formula	space group	system	expt.	method	mean atomic volume [Å³/atom]
TiSn4S4Se6	P3m1, #156	at a pressure of 4 GPa	-	r2SCAN+D3(BJ)	22.0
ZrO2	C2/m, #12	-	ZrO2 (P21/c): volume 11.72 Å³/atom (diffraction)	DFT (PBEsol)	14.7
ZrHfMo	P3m1	-	-	HSE06 hybrid DFT	19.7
θ-TaN	-	-	volume 10.78 Å³/atom (diffraction)	r2SCAN+SOC	10.8
TiHf2S5Se	Cm, #8	+1.5% axial strain in the [100] direction	-	HSE06+D3(BJ)	20.8
CuHg2BS4	I-4	-0.75% uniaxial strain along [100]	-	r2SCAN meta-GGA	19.2
AuLi4Br5	R3m, #160	-	-	r2SCAN meta-GGA	25.9
tetradymite-type Sb2SeTe2	R-3m, #166	-	volume 30.32 Å³/atom (302 K, diffraction)	r2SCAN+rVV10	31.0
Kr	P63/mmc	at 2 GPa	-	vdW-DF3-opt1	34.3
ordered PbS0.8Te0.2	R-3m, #166	ε_biax = +2% in the (11-20) plane	-	r2SCAN meta-GGA	28.9
ZnLiP	Cmc21, #36	-	ZnLiP (F-43m): volume 16.08 Å³/atom (diffraction)	vdW-DF2	16.9
CePdSb	P63/mmc	-	-	DFT (PBEsol)	23.3